First-principles data

GaTe (gallium telluride), nanosheet, strained +1% along both in-plane axes by r2SCAN => electron affinity χ 3.76 eV
zinc-blende strontium oxide by GW (G0W0 from PBE) => computed Eg 3.95 eV [experimental value: SrO (Fm-3m): band gap = 5.7 eV]
Zn2MgO3 (I-4m2), (001) plane strained biaxially by +1.2% by PBEsol => unit cell dimension a 3.277 Å, lattice parameter c 13.25 Å, mass density 4.741 g/cm3, average nearest-neighbor distance ⟨dNN⟩ 1.974 Å, min. Zn–1NN distance 1.976 Å, longest center-to-vertex distance in the Zn coordination polyhedron 1.979 Å
SnZnSe2 (P-6m2) by rev-vdW-DF2 => ΔHf -0.37 eV per atom
Cr3NaCs2F12 (R-3m) by PBE+U => ΔHf -3.12 eV per atom
Zr2Hf3S3Se7 (P3m1) by r2SCAN+D3(BJ)-ATM => computed Eg 0.55 eV
η2-AlCu (C2/m), +3% biaxial strain in the (001) plane by r2SCAN (remark: doubtful) => strain energy 17.15 meV/atom
PbSnCs2Cl3Br3 (Pm), at a pressure of 3 GPa by PBE => volume 34.0 Å³ per atom
ordered GaP0.5As0.5 (Cm), uniaxial strain ε = +1.6% along [001] by PBEsol => volume 21.5 Å³ per atom
Fe2CoPt (Cmcm) by PBEsol => magnetic moment per atom 1.84 μ_B/atom
Ti3Hf4N7 (R-3m), uniaxial strain ε = +1.5% along [0001] by MACE-MPA-0 (machine-learned potential) => volume 10.9 Å³ per atom
As2O3 (P-3m1) by PBE+D3(BJ) => computed Eg 0.78 eV [experimental value: As2O3 (monoclinic, P21/c): band gap = 4.0 eV]
TiSiO4 (titanium orthosilicate) (P2) by rigid-ion Morse (force field) => bulk elastic modulus 18 GPa
TiSn2S3Se3 (P3m1) by PBE+D3(BJ) => unit cell dimension a 3.660 Å, lattice parameter c 17.57 Å, mass density 5.037 g/cm3, average nearest-neighbor distance ⟨dNN⟩ 2.579 Å, min. Sn–1NN distance 2.585 Å, longest center-to-vertex distance in the Sn coordination polyhedron 2.679 Å
Ta2O5 (I4/mmm), at 10 GPa by HSE06@PBE => computed minimum direct band gap 3.688 eV [experimental value: Ta2O5 (Amm2) at ambient pressure: band gap = 4.0 eV (powder, diffuse reflectance)]
ordered SnS1.75Se0.25 (Cm), (100) plane strained biaxially by -1.5% by PBE+D3(BJ) => longest center-to-vertex distance in the Se coordination polyhedron 2.681 Å, out-of-plane strain normal to (100) 1.310 %
InGa5Al2Se8 (P3m1), +1.5% biaxial strain in the (0001) plane by PBE+D3(BJ) => effective mass of electrons 0.11 mₑ
InCu2ScO4 (P2/m), (001) plane strained biaxially by +0.5% by mBJ (remark: doubtful) => mh* (harmonic average over directions) 4.427 mₑ
Al2Ga2Sb3P (P3m1), (0001) plane strained biaxially by +1.5% by HSE06 (remark: doubtful: it includes the strain energy of another functional's geometry) => strain energy 3.264 meV/atom
LiKBr3 (R-3c) by vdW-DF-cx => average DOS within approximately ±0.2 eV of the Fermi level 1.107 states/eV per atom
Zr2LaNaO6 (P4/mmm) by r2SCAN => volume 13.9 Å³ per atom
PdPtFeMn (Pmmm), cell parameters taken from MnFePtNi by PBEsol => average DOS within approximately ±0.4 eV of the Fermi level 0.807 states/eV per atom, highest spin moment of any atom 3.085 Bohr magnetons
Sn2Co3Mn3 (P-4m2), (001) plane strained biaxially by -1.6% by MACE-MPA-0 (machine-learned potential) => strain energy 4.130 meV/atom, mean in-plane normal stress in the tension-positive convention -3.075 GPa
Zr2SrBaO6 (P4/mmm) by PBE0@PBE => computed minimum direct band gap 5.910 eV
CdSnO2 (P4mm) by LDA (VWN) => computed Eg 0.36 eV
ordered Hf0.25Ti0.75Si (Pmmm), (010) plane strained biaxially by -0.5% by PET-MAD-S 1.6 (machine-learned potential) => strain energy 0.479 meV/atom, mean in-plane normal stress in the tension-positive convention -1.013 GPa
PbCa2F6 (P-3m1) by PBEsol => computed Eg 4.71 eV
ordered Si1.5Ge0.5C (P3m1), at a pressure of 10 GPa by r2SCAN => volume 12.2 Å³ per atom
CoNi2Cu4 (Imm2), +2.25% uniaxial strain along [010] by PBE => volume 11.6 Å³ per atom
GeTa2C2Sn (P3m1) by LDA => average DOS within approximately ±0.2 eV of the Fermi level 0.537 states/eV per atom
Cd2SeTe (R3m) by r2SCAN+rVV10+SOC => volume 31.4 Å³ per atom
TiTa2Mo2Se10 (P3m1) by vdW-DF-cx => average DOS within approximately ±0.4 eV of the Fermi level 0.495 states/eV per atom